Within r2SCANh, ScLiS2 (R-3m) is found to have a computed electronic band gap of 2.5 eV. Within r²SCAN, ScCd2AgTe4 (R3m) is found to have a computed electronic band gap of 0.8 eV. Cu2AuTaTe4 (P-42m) was studied in HSE06, where its computed electronic band gap equals 1.5 eV. Within r2SCAN+rVV10, Ti2AsSe2 (R-3m) is found to have a computed electronic band gap of 0.0 eV. Within DD-RSH-CAM with spin-orbit coupling, CdNa4As2 (R-3m) is found to have a computed electronic band gap of 1.4 eV. CuLiSe (P4/nmm) was studied in r2SCANh, where its computed electronic band gap equals 1.8 eV. BiGaTeO6 (P312) was studied in HSE06, where its computed electronic band gap equals 3.6 eV. In experiments on it, the band gap is 3.49 eV (298 K, UV-vis diffuse reflectance). Within r²SCAN, SnTlLi5 (R3m) is found to have a computed electronic band gap of 0.0 eV. Within HSE06, Hf3Te2S2Br4 (P2/m) is found to have a computed electronic band gap of 1.2 eV. Within r2SCAN+U, VLiPO3F4 (P1) is found to have a computed electronic band gap of 1.3 eV. Within r²SCAN, Mn4KP3 (P4/mmm) is found to have a computed electronic band gap of 0.4 eV. K3P (P63/mmc) was studied in an optimally tuned hybrid, where its computed electronic band gap equals 1.2 eV. AuKO2 (Pmmm) was studied in HSE06, where its computed electronic band gap equals 2.9 eV. PdRb3H5 (P4/mbm) was studied in HSE06, where its computed electronic band gap equals 3.8 eV. LuSBr (Pmmn) was studied in r²SCAN, where its computed electronic band gap equals 3.2 eV. Cs2PdBr2Cl3 (I4/mmm) was studied in HSEsol, where its computed electronic band gap equals 1.2 eV.